## Mg2PtSn (P4/mmm), (110) surface, 6.6 Å film
LDA results
work function: 3.97 eV

## Sc₆P₃As₂Sb (P-1), point defect Mg_Sc (next to 2 As, 3 P and 1 Sb), 1/18 substitution
r2SCAN+SOC results
remark: doubtful: it includes the strain energy of another functional's geometry
substitution energy: 2.42 eV

## Sc₂RhGa₈ (Cmmm), point defect Hf_Sc, 1/6 substitution
HSE06 results
remark: doubtful: it includes the strain energy of another functional's geometry
substitution energy: 0.52 eV

## MnAl5 (P-62m), neutral Mn vacancy, 36-atom cell, Mn-rich
BEEF-vdW results
remark: doubtful: it includes the strain energy of another functional's geometry
defect formation energy: 2.79 eV

## YNiO3 (R-3c), neutral Y vacancy, 40-atom cell, from the pure elements
PBEsol results
remark: doubtful: the cell's symmetry or starting geometry may have kept it from a lower structure
defect formation energy: 9.85 eV

## Nb4W3 (R-3m), (0001) surface, 6.5 Å film
HSE06 results
work function: 4.04 eV

## Ga₄AlAs₅ (Cm), (0 1 0) facet, 8.1 Å thick film
r2SCAN+D3(BJ) results
ionization potential: 5.34 eV

## BaSn₂Te₃ (C2/c), (0 0 1) facet, 8.7 Å thick film
LDA results
electron affinity: 3.36 eV

## IrCo₆Ni (P-6m2)
r2SCAN+rVV10 results
density of states within about 0.4 eV of the Fermi level: 0.773 states/eV per atom
spin polarisation near the Fermi level: -54.49 %
largest spin moment on one atom: 1.923 μB

## H₂MnOCl₂ (Pnma), (1 0 0) facet, 4.4 Å thick film
N12 results
remark: doubtful: it includes the strain energy of another functional's geometry
surface energy: 0.13 J/m²

## CSi₇ (C2/m), (1 0 0) facet, 3.7 Å thick film
HSE06 results
remark: doubtful: it includes the strain energy of another functional's geometry
surface energy: 0.49 J/m²

## Ba₃As₂P (P-62m), neutral point defect V_Ba (site 1 of 2), 36-site supercell, all Δμ = 0 relative to the elemental phases
r2SCAN+D3(BJ) results
defect formation energy: 4.33 eV

## Zr₂FeAl₃ (R-3m)
r2SCAN results
lattice constant a: 5.277 Å
lattice constant c: 12.68 Å

## Sb₆SSe₃Te₅ (Cm), sheet, number of layers: 2
r2SCAN+D3(BJ) results
remark: doubtful
electron affinity: 4.41 eV

## In₆Al₂P₇Sb (R3m), point defect Pb_In (site 2 of 6), 1/18 substitution
r2SCAN results
lattice constant a: 4.154 Å
lattice constant c: 82.49 Å
mean distance from the doped site to its 4 nearest neighbours: 2.721 Å
change in volume per atom: 0.915 %

## Pd₂Ge (I4/mmm), neutral point defect V_Pd, supercell of 24 atoms
r2SCAN results
density of states within about 0.4 eV of the Fermi level: 0.384 states/eV per atom

## rock-salt ZrN (Fm-3m), Re substituting for Zr, 1 in 16
PBEsol results
substitution energy: 5.12 eV

## Ti5C4O (Immm)
BEEF-vdW results
computed band gap: 0.00 eV

## YVO₃ (Pnma)
PBEsol results
density of states within about 0.4 eV of the Fermi level: 0.476 states/eV per atom
spin polarisation near the Fermi level: 97.00 %
largest spin moment on one atom: 1.536 μB
experiment: ordered moment 1.6 μB (distorted perovskite, below 71 K, for V, neutron scattering)

## Zr₂InSn (P4/mmm), neutral point defect Sn_In, 32-site supercell, all Δμ = 0 relative to the elemental phases
r2SCAN+SOC results
defect formation energy: 0.07 eV

## ilmenite-type MgSiO₃, point defect Ga_Si, 1/8 substitution
PBEsol results
substitution energy: 5.12 eV

## Cs₃Ag₂Cl₃Br₂ (Fmmm), point defect Te_Cl (next to 6 Cs), 1/9 substitution
DD-r2SCANH results
net spin moment of the cell: 1 μB
largest spin moment on one atom: 0.860 μB

## BaLa₂O₄ (Cmcm), neutral point defect V_La, supercell of 28 atoms
HSE06 results
computed widest gap near the Fermi level: 3.122 eV
computed gap between filled and empty levels: 0.810 eV
net spin moment of the cell: 3 μB
largest spin moment on one atom: 0.690 μB

## Ti₆Sn₂O (Fm-3m), (1 1 1) facet, 9.5 Å thick film
LDA results
computed band gap: 0.00 eV

## AgSbSe₃ (C2/m), neutral point defect Se_Ag, supercell of 30 atoms
r2SCAN+D3(BJ) results
density of states within about 0.4 eV of the Fermi level: 0.405 states/eV per atom

## Ca₂Rh₂In₇Sn (Pmm2), dopant pair: middle
r2SCAN results
density of states within about 0.4 eV of the Fermi level: 0.243 states/eV per atom

## Ga₂Al₃N₅ (C2/m), (1 0 0) facet, 9.8 Å thick film
HSE06 results
computed smallest direct gap: 3.518 eV
experiment: Ga2Al3N5 (alloy, P63mc): band gap 5.0 eV (film, 10 K, band-edge photoluminescence peak)

## CuAuF₅ (C2/c)
HSE06 results
computed widest gap near the Fermi level: 3.639 eV
computed gap between filled and empty levels: 3.639 eV
largest spin moment on one atom: 0.836 μB

## FeRhS4 (P21/c), (001) surface, 11.0 Å film
r2SCAN results
remark: doubtful: the gap is so narrow that the bands may be crossed or inverted
computed band gap: 0.13 eV

## SrAgBi (P6₃mc), (11-20) facet, 4.9 Å thick film
r2SCAN results
ionization potential: 3.60 eV

## Mg7InSn2 (I4/mmm), (100) surface, 7.2 Å film
r2SCAN results
mean distance to the nearest neighbour: 2.958 Å
distance between the film's outermost nuclei: 5.205 Å
shortest distance between two atoms: 2.878 Å

## Cd₄ZnSTe₄ (R3m), (11-20) facet, 4.4 Å thick film
PET-OMAD-S (machine-learned potential) results
surface energy: 0.22 J/m²